Calculated properties

According to r2SCAN+rVV10, VIn15Sb8P8 [C2] has a maximum local magnetic moment of 1.82 μB, a Js of 0.00 T and a ferromagnetic stabilization energy relative to the lowest competing magnetic order of -1 meV per magnetic atom.
At the DFT-r2SCAN level, La23FeAl72 [P-6m2] (remark: the magnetic order is undecided) shows a maximum local magnetic moment of 3.35 μB, a Js of 0.02 T and a magnitude of the spin polarization at the Fermi level of 7 %.
According to DFT-r2SCAN, In24CrSi23O72 [C2] (remark: the magnetic order is undecided) has a maximum local magnetic moment of 1.63 μB and a Js of 0.01 T.
At the DFT-r2SCAN level, Sc4Co3Ru [Im-3m] shows a maximum local magnetic moment of 1.13 μB, a Js of 0.00 T, a magnitude of the spin polarization at the Fermi level of 0.00 % and a ferromagnetic stabilization energy relative to the lowest competing magnetic order of -7 meV per magnetic atom.
At the DFT-r2SCAN level, Mg4Ti5TaO16 [P1] shows a maximum local magnetic moment of 0.49 μB.
According to DFT-r2SCAN, GdNi2Sn2 [P4/nmm] has a maximum local magnetic moment of 7.13 μB, a Js of 0.00 T, a magnitude of the spin polarization at the Fermi level of 0.00 % and a ferromagnetic stabilization energy relative to the lowest competing magnetic order of -6 meV per magnetic atom.
According to DFT-r2SCAN, Al16Ti7RuO40 [Fmm2] (remark: the magnetic order is undecided) has a maximum local magnetic moment of 1.10 μB, a Js of 0.04 T and a ferromagnetic stabilization energy relative to the lowest competing magnetic order of 0.0 meV per magnetic atom.
According to DFT-r2SCAN, quadruple perovskite YCu3V4O12 has a maximum local magnetic moment of 0.86 μB, a Js of 0.12 T and a magnitude of the spin polarization at the Fermi level of 100 %.
According to DFT-r2SCAN, MoSi35C36 [P3m1] has a maximum local magnetic moment of 0.94 μB, a Js of 0.00 T and a ferromagnetic stabilization energy relative to the lowest competing magnetic order of -5 meV per magnetic atom.
At the DFT-r2SCAN level, VW2O6 [P42/mnm] shows a maximum local magnetic moment of 1.51 μB, a Js of 0.00 T, a magnitude of the spin polarization at the Fermi level of 0.00 % and a ferromagnetic stabilization energy relative to the lowest competing magnetic order of -32 meV per magnetic atom.
According to DFT-PBEsol, CeZrIn6 [P4/mmm] (remark: the magnetic order is undecided) has a maximum local magnetic moment of 0.42 μB, a Js of 0.03 T, a magnitude of the spin polarization at the Fermi level of 23 % and a ferromagnetic stabilization energy relative to the lowest competing magnetic order of 2 meV per magnetic atom.
According to DFT-r2SCAN, NpNi2Si2 [I4/mmm] has a maximum local magnetic moment of 3.53 μB, a Js of 0.00 T, a magnitude of the spin polarization at the Fermi level of 0.00 % and a ferromagnetic stabilization energy relative to the lowest competing magnetic order of -24 meV per magnetic atom.
According to DFT-PBEsol, Sc31CrAg32 [Im-3m] has a maximum local magnetic moment of 3.69 μB, a Js of 0.03 T, a magnitude of the spin polarization at the Fermi level of 2 % and a ferromagnetic stabilization energy relative to the lowest competing magnetic order of 11 meV per magnetic atom.
According to DFT-r2SCAN, YZrFe4 [F-43m] has a maximum local magnetic moment of 2.56 μB, a Js of 0.86 T and a magnitude of the spin polarization at the Fermi level of 16 %.
According to r2SCAN+U, La3VO6 [Cmc21] (remark: the magnetic order is undecided) has a maximum local magnetic moment of 1.44 μB, a Js of 0.15 T and a ferromagnetic stabilization energy relative to the lowest competing magnetic order of 0.0 meV per magnetic atom.
At the DFT-r2SCAN level, Sc3CoC4 [Immm] shows a maximum local magnetic moment of 0.59 μB, a Js of 0.00 T, a magnitude of the spin polarization at the Fermi level of 0.00 % and a ferromagnetic stabilization energy relative to the lowest competing magnetic order of -6 meV per magnetic atom.
At the DFT-PBEsol level, Sc5In6 [P4/mmm] (remark: the magnetic order is undecided) shows a maximum local magnetic moment of 0.27 μB, a Js of 0.01 T, a magnitude of the spin polarization at the Fermi level of 3 % and a ferromagnetic stabilization energy relative to the lowest competing magnetic order of -3 meV per magnetic atom.
According to r2SCAN+U, LiMn(CO3)2 [P-1] has a maximum local magnetic moment of 3.44 μB, a Js of 0.00 T and a ferromagnetic stabilization energy relative to the lowest competing magnetic order of -7 meV per magnetic atom.
At the DFT-HSE06 level, La3SnN2 [C2/m] (remark: the magnetic order is undecided) shows a maximum local magnetic moment of 0.03 μB and a Js of 0.03 T.
Experimentally, CoNb4Se8 (P63/mmc) has an ordered moment of 1.374 μB (2x2 ordered Co-intercalated 2H-NbSe2, for Co, 5.6 K, single crystal neutron diffraction). According to DFT-r2SCAN, CoNb4Se8 [P63/mmc] has a maximum local magnetic moment of 2.09 μB, a Js of 0.00 T, a magnitude of the spin polarization at the Fermi level of 0.00 % and a ferromagnetic stabilization energy relative to the lowest competing magnetic order of -32 meV per magnetic atom.
According to r2SCAN+rVV10, AuB26N27 [Cm] has a maximum local magnetic moment of 0.29 μB, a Js of 0.00 T and a ferromagnetic stabilization energy relative to the lowest competing magnetic order of -57 meV per magnetic atom.
According to r2SCAN+rVV10, Sb17S27 [P1] (remark: the magnetic order is undecided) has a maximum local magnetic moment of 0.15 μB, a Js of 0.01 T and a magnitude of the spin polarization at the Fermi level of 10 %.
According to DFT-r2SCAN, CsMo2TcS3 [P21/m] has a maximum local magnetic moment of 0.24 μB, a Js of 0.00 T, a magnitude of the spin polarization at the Fermi level of 0.00 % and a ferromagnetic stabilization energy relative to the lowest competing magnetic order of -5 meV per magnetic atom.
At the DFT-r2SCAN level, Ti7VO8(SO4)8 [P1] (remark: the magnetic order is undecided) shows a maximum local magnetic moment of 0.69 μB, a Js of 0.02 T and a ferromagnetic stabilization energy relative to the lowest competing magnetic order of 0.0 meV per magnetic atom.
According to r2SCAN+U, Ca3PbFe12Ti16O48 [R3] has a maximum local magnetic moment of 3.44 μB, a Js of 0.67 T and a ferromagnetic stabilization energy relative to the lowest competing magnetic order of 1 meV per magnetic atom.
Experiment gives Ba2CoO4 (P21/c) an ordered moment of 2.69 μB (for Co, at 5 K, by neutron diffraction, on a single crystal). According to r2SCAN+U, Ba2CoO4 [Pnma] has a maximum local magnetic moment of 2.94 μB, a Js of 0.00 T and a ferromagnetic stabilization energy relative to the lowest competing magnetic order of -15 meV per magnetic atom.
According to DFT-r2SCAN, ZrTiAl [P63/mmc] has a maximum local magnetic moment of 1.36 μB, a Js of 0.16 T, a magnitude of the spin polarization at the Fermi level of 20 % and a ferromagnetic stabilization energy relative to the lowest competing magnetic order of 10 meV per magnetic atom.
At the DFT-r2SCAN level, Ba3Ir2O7 [I4/mmm] shows a maximum local magnetic moment of 0.36 μB, a Js of 0.00 T, a magnitude of the spin polarization at the Fermi level of 0.00 % and a ferromagnetic stabilization energy relative to the lowest competing magnetic order of -6 meV per magnetic atom.
According to DFT-r2SCAN, Pt7Sn8TcS8 [P1] has a maximum local magnetic moment of 1.69 μB, a Js of 0.00 T and a ferromagnetic stabilization energy relative to the lowest competing magnetic order of -24 meV per magnetic atom.
At the r2SCAN+rVV10 level, CeCoSb2 [P4/nmm] (remark: the magnetic order is undecided) shows a maximum local magnetic moment of 1.39 μB, a Js of 0.06 T and a magnitude of the spin polarization at the Fermi level of 61 %.
According to PBE0, CuHf15O32 [P1] (remark: the magnetic order is undecided) has a maximum local magnetic moment of 1.07 μB and a Js of 0.07 T.
According to DFT-r2SCAN, GdNiSi2 [Cmcm] has a maximum local magnetic moment of 7.08 μB, a Js of 0.00 T, a magnitude of the spin polarization at the Fermi level of 0.00 % and a ferromagnetic stabilization energy relative to the lowest competing magnetic order of -7 meV per magnetic atom.